Simulation summary

| Formula | Space group | System | lab value | Functional | Remark | Result |
|---|---|---|---|---|---|---|
| Nb2Cu | P4/nmm | on the lattice of Nb2Au | - | MS-PBEl | - | calculated band-gap energy 0.0 eV |
| LaYOs₄ | F-43m, no. 216 | - | - | GGA-PBEsol | - | bulk modulus B 212 GPa |
| barium orthostannate (Ba₂SnO₄) | Pbam, no. 55 | - | - | rigid-ion Morse (force field) | doubtful: it relaxed to a cell whose proportions differ from the given one's by over 8% | lowest zone-centre optic mode frequency (negative when imaginary) 62.34 1/cm |
| NbZrTa₂Si₂ | Fmm2, no. 42 | on the lattice of HfZrTa2Si2 | - | GGA-PBEsol | - | electron-phonon coupling parameter 0.459; electron mean free path (EMFP) at 300 K 4.042 nm |
| Sn4Pb | I4/m | - | - | HSEsol | - | atomic volume 27 Å^3/atom |
| ordered VSi₀.₂₅Ge₀.₇₅ | R3, no. 146 | - | - | r²SCAN | - | atomic volume 14 Å^3/atom |
| CdBeZn₂S₄ | P3m1, no. 156 | - | - | PET-OMat-S (machine-learned potential) | - | C44 23.10 GPa; Poisson's ratio ν_H in the Hill approximation 0.317; polycrystalline longitudinal sound velocity 5.142 km s⁻¹; v_t (polycrystal) 2.659 km s⁻¹; θ_D^el 325.8 K |
| ordered Ca₀.₅Sr₁.₅Zn | P4mm, no. 99 | - | - | SevenNet-0 (machine-learned potential) | - | lowest zone-centre optic mode frequency (negative when imaginary) 29.24 1/cm |
| ZrPb₃O₈ | C222, no. 21 | - | - | GGA-PBEsol | - | θ_D^el 242.1 K |
| YLu5Ru4In2 | I4/mmm | - | - | PET-MAD-S 1.6 (machine-learned potential) | - | bulk modulus B 95 GPa |
| NiAs-type magnesium telluride | - | +3% biaxial strain in the (11-20) plane | unstrained MgTe (P63mc): volume 33.00 Å³/atom (diffraction) | MACE-MPA-0 (machine-learned potential) | - | atomic volume 28 Å^3/atom |
| Sn₂ScSbS₅ | R3m, no. 160 | - | - | r2SCAN+rVV10 | - | formation enthalpy -0.9 eV/atom |